Simulation summary

DFT (PBEsol) gives MoW4Ge3Si7 [Cm] a mean atomic volume of 13.8 Å³ per atom.

SevenNet-l3i5 (machine-learned potential) predicts that CdMnSeTe [Cm] (-1% biaxial strain in the (001) plane) has a mean atomic volume of 30.3 Å³ per atom.

MACE-MPA-0 (machine-learned potential) gives NiWTi2Si4 [Pm] a mean atomic volume of 13.7 Å³ per atom.

DFT-LDA predicts that ZrAl2PbO6 [R32] has a mean atomic volume of 10.1 Å³ per atom.

PBE+D3 predicts that 2H-CuAlO2 [P63/mmc] (at 10 GPa) has a mean atomic volume of 9.5 Å³ per atom. Measurements on CuAlO2 (P63/mmc) at ambient pressure find a volume of 9.99 Å³/atom (diffraction).

rev-vdW-DF2 gives GaB2N3 [Cmcm] a mean atomic volume of 10.0 Å³ per atom.

DFT (PBEsol) predicts that Ti3Zn [Pmm2] has a mean atomic volume of 15.8 Å³ per atom.

rev-vdW-DF2 gives GaBN2 [P-6m2] a mean atomic volume of 11.8 Å³ per atom.

DFT (PBEsol) gives vacancy-ordered double perovskite cesium hexabromoplatinate a mean atomic volume of 33.2 Å³ per atom.

DFT (r2SCAN) gives PtTi6ZrSi8 [Pm] (uniaxial strain ∥ [001]: +0.75%) a mean atomic volume of 15.2 Å³ per atom.

DFT (PBE) gives K2AuYCl6 [Fm-3m] a mean atomic volume of 30.9 Å³ per atom.

DFT (r2SCAN) gives Cd3SeTe2 [I-4m2] a mean atomic volume of 32.8 Å³ per atom.

DFT (PBE) predicts that PbBaTeSe [R3m] (uniaxial strain ∥ [0001]: +0.5%) has a mean atomic volume of 36.6 Å³ per atom.

DFT (PBE) gives Sc4Y3N7 [Cm] (biaxially strained by -1% in the (001) plane) a mean atomic volume of 12.7 Å³ per atom.

rev-vdW-DF2 gives CuCdMg2O4 [P4mm] a mean atomic volume of 11.2 Å³ per atom.

DFT (PBEsol) gives VWO4 [Cmmm] (remark: not the ground state) a mean atomic volume of 10.4 Å³ per atom.

DFT (PBEsol) predicts that ReVNb2 [P2/m] has a mean atomic volume of 15.5 Å³ per atom.

DFT (PBE) gives Y2GeSiO7 [Cm] (+1.5% uniaxial strain along [001]) a mean atomic volume of 14.0 Å³ per atom.

DFT (PBEsol) gives SnHfSi2O8 [I-4m2] (biaxially strained by -2.4% in the (001) plane) a mean atomic volume of 10.4 Å³ per atom.

DFT (r2SCAN) predicts that Cu3VTi2 [P3m1] (under 6 GPa pressure) has a mean atomic volume of 13.0 Å³ per atom.

revPBE+D3(BJ) gives ZnMgO2 [P-6m2] a mean atomic volume of 11.4 Å³ per atom.

r²SCAN+D3(BJ) gives In2SSe2 [P-3m1] (biaxially strained by -2% in the (0001) plane) a mean atomic volume of 24.2 Å³ per atom.

DFT (PBEsol) gives In3GaSc2N6 [Cm] (biaxially strained by -1% in the (100) plane) a mean atomic volume of 11.5 Å³ per atom.

optB88-vdW predicts that Na4Br3Cl [Pm-3m] (+2% biaxial strain in the (001) plane) has a mean atomic volume of 26.5 Å³ per atom.

DFT (r2SCAN) predicts that Ti3WSi4 [Pm] (under 7.5 GPa pressure) has a mean atomic volume of 13.9 Å³ per atom.

DFT-LDA predicts that tungsten disulfide (WS2) [P63/mmc] (biaxially strained by +1.5% in the (0001) plane) has a mean atomic volume of 17.5 Å³ per atom. Experiment gives unstrained WS2 (P63/mmc) a volume of 17.68 Å³/atom (diffraction).

DFT-LDA predicts that Janus SnSSe [P3m1] has a mean atomic volume of 23.0 Å³ per atom.

PET-OMAD-S+D3(BJ) (machine-learned potential) gives BiHfSrKO6 [F-43m] a mean atomic volume of 13.8 Å³ per atom.

MACE-MPA-0 (machine-learned potential) gives SnGe2SiO8 [Pmmm] (biaxially strained by -0.75% in the (001) plane) a mean atomic volume of 9.9 Å³ per atom.

PET-OMat-S (machine-learned potential) predicts that Cu6Ni2Pt3Co [Pmm2] (biaxially strained by -2.4% in the (100) plane) has a mean atomic volume of 12.4 Å³ per atom.

PET-OMat-S (machine-learned potential) gives NbZr3C4 [R-3m] a mean atomic volume of 12.6 Å³ per atom.

DFT (PBE) gives TiZrCa2O6 [P4mm] a mean atomic volume of 13.7 Å³ per atom.